r2SCAN predicts that triclinic Li4CaMg2Si2N6 (P-1, no. 2) has a net magnetic moment μ of 0.00 μB/atom.
r2SCAN predicts that monoclinic LaSb3O9 (P2_1/m, no. 11) has a bulk modulus of 141 GPa.
HSE06 with spin-orbit coupling predicts that orthorhombic NaCaSbTe3 (Imm2, no. 44) has a computed band gap of 0.25 eV.
r2SCAN+U predicts that monoclinic MnAs2O4 (C2, no. 5) has an E_f of -1.59 eV/atom.
r2SCAN gives the (100) face of cubic La3ThN4 (Pm-3m, no. 221) (remark: on the LaThN2 side of (100), N next to Th, H to La, N and Th) a r2SCAN E_act for NH3_ads dissociation of 0.28 eV and an ETS(NH3 dissociation, r²SCAN) of -0.41 eV.
r2SCAN predicts that ZnBe2N2 (R-3m) has an E_f of -0.71 eV/atom.
r2SCAN predicts that Sr5Ta4O15 (P-3c1) has an atomic volume of 13.3 Å³ per atom.
band alignment in G0W0 (on r2SCAN's bands) gives the (001) face of monoclinic Na6Mg(SO4)4 (C2, no. 5) (remark: from the mean of two faces 0.8 eV apart; the crystal distorts in a learned potential) an IP (G0W0, most stable surface) of 10.24 eV and an electron affinity χ at the G_0W_0 level of 0.78 eV.
optB86b-vdW gives MgIrSn2 (Cmcm) a ρ of 9.18 g cm⁻³, a decomposition energy (negative if stable) of -11 meV per atom and an electronic density of states at the Fermi level N(EF) of 0.30 per eV per atom.
HSE06 gives orthorhombic Ti16Ge7OsO48 (P222, no. 16) a computed band gap of 2.19 eV.
r2SCAN gives the (001) face of monoclinic Ca2MgMoO6 (P2_1/c, no. 14) a surface energy of 1.27 J/m^2.
r2SCAN gives Ti2Co2SnSb (P-4m2) a ρ of 7.39 g cm⁻³, a decomposition energy (negative if stable) of 59 meV per atom, an energy of cohesion of 4.56 eV/atom and an electronic density of states at the Fermi level N(EF) of 0.96 per eV per atom.
r2SCAN+rVV10 predicts that trigonal Mg3Nb6O11 (P-3m1, no. 164) has an atomic volume of 11.8 Å³ per atom. Measurements on Mg3Nb6O11 (P-3m1) find a volume of 11.80 Å³/atom (diffraction).
r2SCAN predicts that the (12-32) face of rhombohedral Na9Ag3BiNb3O16 (R3m, no. 160) (remark: may be polar) has a surface energy of 0.63 J/m^2.
HSE06 gives monoclinic B5C2N5 (P2/c, no. 13) a computed minimum direct band gap of 1.99 eV.
r2SCANh gives stannite copper zinc tin sulfide an E_f of -0.61 eV/atom. Measurements on Cu2ZnSnS4 (I-4) find a formation enthalpy of -468 kJ/mol (at 298 K, by reaction calorimetry from simple sulphides).
r2SCAN gives triclinic CuMg4Zn12Be2AlTe20 (P1, no. 1) a modulus of rigidity (G) of 23 GPa and a Young's modulus E of 59 GPa.
r2SCAN+U, scaled to measurement predicts that monoclinic strontium magnesium tantalate (P2_1/c, no. 14) (ion: Mn2+) has a Mn²⁺ emission energy (r2SCAN+U) of 1.55 eV.
r2SCAN gives hexagonal Mg4As2Te (P6_3/mmc, no. 194) an atomic volume of 22.7 Å³ per atom.
r2SCAN gives orthorhombic Pt3Ga2GeSi3 (Pmmn, no. 59) a modulus of rigidity (G) of 31 GPa and a Young's modulus E of 86 GPa.
r2SCAN gives Ti6Hg7N3 (R-3m) a computed band gap of 0.00 eV.
r2SCAN gives cubic SrLaAlSiO6 (F-43m, no. 216) a ρ of 6.05 g cm⁻³, a decomposition energy (negative if stable) of 108 meV per atom and an energy of cohesion of 6.44 eV/atom.
r2SCAN gives the (121) face of tetragonal Pt4Al (I4/m, no. 87) a surface energy of 1.46 J/m^2.
r2SCAN predicts that CsSc3RuRhSn (I4/mmm) has a net magnetic moment μ of 0.00 μB/atom.
r2SCAN predicts that monoclinic AlSi3N (Cc, no. 9) has an E_f of -0.11 eV/atom.
r2SCAN+rVV10 gives tetragonal Cs2Sr3Ti4O11F2 (I4/mmm, no. 139) an atomic volume of 13.5 Å³ per atom.
r2SCAN predicts that rhombohedral CsSc4RuS4 (R-3m, no. 166) has an atomic volume of 20.9 Å³ per atom.
HSE06 gives tetragonal Pb8Fe2O11 (P4/nnc, no. 126) a computed minimum direct band gap of 2.66 eV.
PBEsol predicts that cubic strontium orthotellurate (Pa-3, no. 205) has a ρ of 5.31 g cm⁻³ and a decomposition energy (negative if stable) of 100 meV per atom.
r2SCAN gives monoclinic Sc5Ti4N7 (C2/m, no. 12) a ρ of 4.46 g cm⁻³, a decomposition energy (negative if stable) of 38 meV per atom, an energy of cohesion of 6.40 eV/atom and an electronic density of states at the Fermi level N(EF) of 0.34 per eV per atom.
r2SCAN gives InAl3Sb3As (Pmc21) a ρ of 4.56 g cm⁻³, a decomposition energy (negative if stable) of 46 meV per atom and an energy of cohesion of 3.27 eV/atom.
r2SCAN predicts that the (121) surface of VCo2B4 (Immm) (no spin) has a surface energy of 2.58 J/m^2.